DFT results

## NiCuIn (P3m1)
r2SCAN results
remark: doubtful: it includes the strain energy of another functional's geometry
E_form: 0.0 eV per atom

## LaSn₂Pb (P4/mmm)
PBE results
volume per atom: 29 Å^3/atom

## cubic SrSnO3 (Pm-3m), at 12 GPa
PBE results
cell length a: 4.012 angstrom
density: 6.539 g/cm3
mean nearest-neighbour (NN) spacing: 2.172 angstrom
mean distance between the tin site and the 6 closest atoms: 2.006 angstrom
experimental value: SrSnO3 (orthorhombic, Pnma) at ambient pressure: density 6.56 g/cm³ (powder, X-ray density)

## tausonite (SrTiO₃)
PBEsol results
volume per atom: 12 Å^3/atom
experimental value: volume 11.85 Å³/atom (diffraction)

## Ba2FeTaO6 (P4/mmm), +1.5% shear strain between [001] and [110]
LAK results
net spin moment: 0.5 Bohr magnetons per atom

## Cu₂Cl₃ (R3̄c)
LDA results
density: 4.583 g/cm3
mean nearest-neighbour (NN) spacing: 2.368 angstrom
cell length a: 5.982 angstrom
lattice parameter c: 16.38 angstrom
mean distance between the copper site and the 6 closest atoms: 2.406 angstrom

## PdMn (P4/mmm)
revPBE results
remark: not the ground state
net spin moment: 2.2 Bohr magnetons per atom

## cubic PbTiO₃
PBE results
lowest zone-centre optic mode frequency (negative when imaginary): -183.5 cm⁻¹

## NaCl-type ZrS
LDA results
remark: doubtful
density of states within about 0.2 eV of the Fermi energy: 0.676 states/eV per atom

## Hf₃Nb₅C₂N₆ (Amm2), biaxially strained by +2% in the (001) plane
r2SCAN results
remark: doubtful
strain energy: 14.88 meV per atom

## Cd3BN3 (P4/mmm), +2% uniaxial strain along [100], other dimensions held
rev-vdW-DF2 results
computed VBM–CBM gap: 0.0 eV

## ScGe₂SbTe₅ (P3m1)
rev-vdW-DF2 results
volume per atom: 29 Å^3/atom